{"compound": "FeCoB2", "space_group": "P21/m", "method": "PET-OMat-S (machine-learned potential)", "volume [Å^3/atom]": 8}
{"compound": "TiNi2Al3", "space_group": "P-3m1", "system": "Al_Ni^{×} center, 24-atom cell", "method": "GGA-PBE", "DOS within ~0.4 eV of EF [states/eV per atom]": 0.693}
{"compound": "alpha-PbO2-type SnO2(0 0 1) slab", "system": "10.5 Å film", "method": "HSE06@PBE", "calculated VBM–CBM gap [eV]": 2.1, "experiment": "SnO2 (Pbcn): band gap = 3.74 eV (film, optical transmission)"}
{"compound": "PdPb2", "space_group": "I4/mcm", "system": "(101) surface, 6.7 Å film", "method": "GGA-PBEsol", "E_vac − EF [eV]": 4.0}
{"compound": "Ge2Si", "space_group": "P3m1", "method": "r²SCAN", "remark": "doubtful: it includes the strain energy of another functional's geometry", "E_form [eV atom⁻¹]": 0.0}
{"compound": "chalcopyrite AgInTe2(1 1 0) slab", "system": "9.0 Å film", "method": "LDA", "mean nearest-neighbor separation [Å]": 2.695, "film thickness (nucleus to nucleus) [Å]": 7.607, "shortest interatomic distance d_min [Å]": 2.641}
{"compound": "MnP-type PtGe", "space_group": "Pnma", "system": "Ga substituting for Ge, 1 in 16", "method": "SevenNet-l3i5 (machine-learned potential)", "substitution energy E_sub [eV]": -0.4}
{"compound": "wurtzite GaN", "space_group": "P63mc", "system": "neutral Ga vacancy, 36-atom cell", "method": "GGA-PBE", "M_tot per cell [Bohr magnetons]": 3.001, "largest local magnetic moment (spin contribution) [Bohr magnetons]": 0.450}
{"compound": "C49 HfSi2", "space_group": "Cmcm", "system": "Ge substituting for Si (next to 4 Hf and 4 Si), 5% Ge", "method": "GGA-PBEsol", "DOS within ~0.4 eV of EF [states/eV per atom]": 0.254}
{"compound": "PdPt", "space_group": "P4/nmm", "method": "LDA", "a [Å]": 2.744, "c [Å]": 15.43, "ρ [g/cc]": 17.25, "mean nearest-neighbor separation [Å]": 2.726, "shortest interatomic distance d_min [Å]": 2.714}
{"compound": "HfC", "space_group": "P63mc", "system": "N_C center (5-fold site), 1 in 16", "method": "GGA-PBEsol", "a [Å]": 3.775, "c [Å]": 9.338, "average distance from the impurity site to the 5 nearest atoms [Å]": 2.242, "volumetric strain based on volume per atom [%]": 1.385}
{"compound": "CsLaCdN2(1 0 0) slab", "space_group": "Cmc21", "system": "5.6 Å film", "method": "GGA-PBE", "remark": "doubtful: it includes the strain energy of another functional's geometry", "surface formation energy [J m⁻²]": 0.8}
{"compound": "Cu4OS(1 1 0) slab", "space_group": "P-43m", "system": "9.6 Å film", "method": "LAK", "calculated minimum direct energy gap [eV]": 0.334}
{"compound": "KLaAl8", "space_group": "C2/m", "system": "V_Al^{×} center (site 1 of 4), 30-atom cell", "method": "GGA-PBE", "average nearest-neighbor outward relaxation at the defect site [Å]": -0.369, "maximum host-atom displacement [Å]": 0.500}
{"compound": "4H-SnS2", "space_group": "P63mc", "system": "2D form, 2 layers", "method": "HSE06@PBE", "calculated minimum direct energy gap [eV]": 2.474, "experiment": "bulk SnS2 (CdI2 type (C6), P-3m1): smallest direct gap = 2.88 eV (direct transition, optical absorption)"}
{"compound": "MnBi2Te4", "system": "2D form", "method": "GGA-PBEsol", "electron affinity (EA) [eV]": 4.1}